According to an optimally tuned hybrid with spin-orbit coupling, BaSF [C2/m, #12] has a calculated energy band gap of 4.90 eV. Measurements on it find a band gap of 2.7 eV (optical reflectance). At the r2SCAN+rVV10 level, Zr3N4 [Pnma] (no spin) shows a formation enthalpy of -1.82 eV per atom. According to r2SCAN, Ta2B [I4/mcm, #140] has a square root of the Fermi-surface average of v_F² of 5.01 10⁵ m/s, an a-axis plasma energy ħω_p of 3.68 eV, a plasma frequency along the b axis of 3.68 eV and a ħω_p,c of 6.03 eV. At the Boltzmann equation in the hybrid HSE06 level, ZnErRbSe3 [Cmcm, #63] shows a κC/(κP + κC) at 300 K (phonon BTE, HSE06) of 8.56 %, an anisotropy factor κ_lat(max)/κ_lat(min) at T = 300 K from the BTE with the HSE06 hybrid functional of 5.27, a κL along the lowest-κ direction at 300 K (HSE06, BTE) of 0.37 W/(m·K), an average fractional linewidth Γ/ω at T = 300 K from the HSE06 phonon BTE of 3.18 % and a HSE06 lattice thermal conductivity κ_lat at 300 K, averaged over x, y and z of 1.11 W/(m·K). According to phonons alone in r2SCAN, at 300 K, Hf5ZnSnSb2 [Cmcm] has an electron mean free path λ at 300 K (r2SCAN) of 6.6 nm. At the r2SCAN level, the (0001) surface of Hf4GaC3 [P63/mmc] shows a surface formation energy of 2.26 J/m². According to PBEsol, SnP3 [R-3m, #166] has a ρ_calc of 4.34 g/cm^3, an energy above the convex hull of competing phases of -21 meV/atom and a DOS(EF) of 0.25 per eV per atom. When it is measured, the density is 4.1 g/cm³ (273 K). According to r2SCAN, a (11-20)-oriented surface of Sn2Pd2Mg [P-3m1, #164] has a work function Φ of 4.28 eV.